MgO (F-43m) by GLLB-SC -> calculated smallest direct gap 7.268 eV [experimental value: MgO (rock salt, Fm-3m): band gap 7.7 eV]
AlGa2InP4 (P-42m), cell parameters taken from InGa2AlAs4 by HSE06 -> calculated smallest direct gap 1.706 eV
alpha-vanadium pentoxide (Pmmn) by optB88-vdW -> calculated smallest direct gap 1.923 eV [experimental value: smallest direct gap 2.3 eV (powder, diffuse reflectance)]
CdAg2GeCl6 (R3), cell parameters taken from Ag2PbGeCl6 by HSE06 -> calculated smallest direct gap 3.868 eV